First-principles data

Formula; Symmetry; System; lab value; Method; Remark; Calculated band-gap energy [eV]
ordered In0.5Al1.5NAs; P3m1, no. 156; +1% biaxial strain parallel to (11-20); -; HSE06; -; 0.00
SrHfO3; Cmcm, no. 63; -; SrHfO3 (cubic perovskite, Pm-3m): band gap 6.1 eV; HSE06; -; 5.60
Mo2PtNi; Cmmm, no. 65; -; -; HSE06; -; 0.00
ordered In0.25Al0.75N; P3m1, no. 156; ε_[0001] = +3%, uniaxial; -; PBEsol+D3(BJ); -; 1.08
V2Ir3Mg; P4/mmm, no. 123; -; -; HSE06; -; 0.00
MgB; R-3m, no. 166; -; -; LDA; -; 0.00
rhombohedral double perovskite Ba2BiSbO6; -; -; -; HSE06; -; 2.83
SrO3; Aea2, no. 41; +4.5% shear, axes [100] and [010]; -; HSE06; -; 4.41
CaCoGeSi2; I4mm, no. 107; -; -; LDA; -; 0.00
HfNbSi2CGe3; Cm, no. 8; -; -; r2SCAN; -; 0.00
ordered Zn0.5Hg0.5O; C2/c, no. 15; -4.5% biaxial strain parallel to (001); -; WC; -; 0.86
ordered PtS1.5Se0.5; Pm, no. 6; lattice parameters set to Sn2S3Se values; -; rVV10; -; 0.69
Hg6Se5Te; P3m1, no. 156; lattice parameters set to Cd6Se5Te values; -; TASK; -; 0.00
MoWS2Se2; Cm; -; MoWS2Se2 (alloy, P63/mmc): optical gap 1.74 eV (nanostructure, UV-Vis absorbance); GFN1-xTB (tight binding); doubtful: it relaxed to a cell whose proportions differ from the given one's by over 8%; 1.31
CoRh2Pt; I-4m2, no. 119; lattice parameters set to RuRh2Pt values; -; PBEsol+DMFT; -; 0.00
thortveitite-type Sc2Ge2O7; -; -; -; SCAN0; -; 7.41